alpha-Si3N4 (space group P31c), -1% biaxial strain in the (11-20) plane / PBEsol / out-of-plane strain normal to (11-20): 0.697 %
CdZnSe2 (space group P-4m2) / HSE06@PBE / calculated VBM–CBM gap: 1.72 eV [measured: CdZnSe2 (alloy, F-43m): band gap = 2.1 eV (experimental value quoted from Adachi's 2009 compilation)]